Computed values

formula	symmetry	case	measured	theory	remark	result
Rb2Zn2PAs	P-6m2	-	-	r2SCAN meta-GGA	-	enthalpy of formation -0.56 eV atom⁻¹
Y3Ir2Zn	P4/mmm	-	-	DFT (PBEsol)	doubtful: the k-mesh, or the interpolation on it, may be too coarse	resistivity ρ at 300 K 16.9 μΩ cm
tetragonal TiNbAgAl$_5$	P4/mmm	on the lattice of TiNbCuAl5	-	BEEF-vdW	-	density of electronic states g(E) within roughly 0.2 eV on either side of the Fermi level 0.742 states/eV per atom
stannite Cu$_2$CdSnTe$_4$	-	-0.8% uniaxial strain along [001]	unstrained Cu2CdSnTe4 (I-42m): highest zone-centre phonon = 196 cm⁻¹ (powder, Raman)	r2SCAN meta-GGA	without LO-TO splitting	maximum zone-center phonon frequency (no LO-TO splitting) 187 1/cm